Task: estimate the vdW-DF3-opt1 result for cubic Tl₂WBr₆ (Fm3̄m) ((111)-plane biaxial strain: -3%, cell clamped out of plane).
Answer: density of states within about 0.2 eV of the Fermi level 0.915 states/eV per atom, energy relative to the unstrained cell 11.20 meV/atom and mean in-plane stress, positive in tension -2.315 GPa

Q: What does r²SCAN give for CsAl$_5$S$_8$ (C2/m)?
A: The hole mass (harmonic mean over directions) is 0.673 m_e.

Task: estimate the DD-PBE0 result for hexachlorobenzene (C$_6$Cl$_6$) (-0.5% biaxial strain in the (100) plane).
Answer: calculated smallest direct gap 6.089 eV

Task: estimate the r²SCAN+rVV10 result for Sc$_2$Rh$_4$ZnPb (R$\bar{3}$m).
Answer: density of states within about 0.2 eV of the Fermi level 0.202 states/eV per atom

Q: What does SG4 give for Cs$_2$UO$_4$ (Cmmm) (+1% uniaxial strain along [100])?
A: The volume is 26.5 Å³/atom.

Task: estimate the OFR2 result for TiVB2 (P21/c).
Answer: density of states within about 0.4 eV of the Fermi level 0.425 states/eV per atom

Q: What does PET-OMat-S (machine-learned potential) give for CaPt$_2$ZnGe (P4/nmm)?
A: The shear modulus (Hill average) is 24.92 GPa, the Young's modulus (Hill average) is 69.10 GPa, the elastic constant C11 is 123.1 GPa, the elastic constant C12 is 71.57 GPa, the elastic constant C13 is 101.0 GPa and the elastic constant C33 is 161.3 GPa.

Q: What does GGA-PBEsol give for Mn$_5$AlSi$_4$ (P4/mmm) (remark: doubtful: it relaxed to a cell whose proportions differ from the given one's by over 8%)?
A: The magnetic moment is 0.34 μB/atom.

Experiment gives unstrained C5FeO5 (C2/c) a volume of 16.01 Å³/atom (diffraction).
Q: What does r²SCAN+D3(BJ) give for C$_5$FeO$_5$ (C2/c) (+1.2% biaxial strain in the (100) plane)?
A: The volume is 15.3 Å³/atom.

Q: What does r²SCAN give for TiMoTaC$_3$ (P3m1) (-3% uniaxial strain along [0001], other dimensions held)?
A: The density of states within about 0.2 eV of the Fermi level is 0.376 states/eV per atom, the energy relative to the unstrained cell is 17.16 meV/atom and the uniaxial stress, positive in tension is -17.60 GPa.

Task: estimate the r²SCAN+D3(BJ) result for C$_6$H$_6$N$_2$O$_4$S (Cc) (+2.25% shear strain between [001] and [010]) (remark: doubtful).
Answer: hole mass (harmonic mean over directions) 2.838 m_e

Q: What does HSE06+D3 give for MgIn2SnO6 (P-3m1)?
A: The onset of strong absorption (10 per μm) is 3.865 eV, the reflectance at 589 nm is 11.24 %, the refractive index at 589 nm is 2.004, the extinction coefficient at 589 nm is 0.084, the refractive index at 193 nm is 1.931 and the extinction coefficient at 193 nm is 0.463.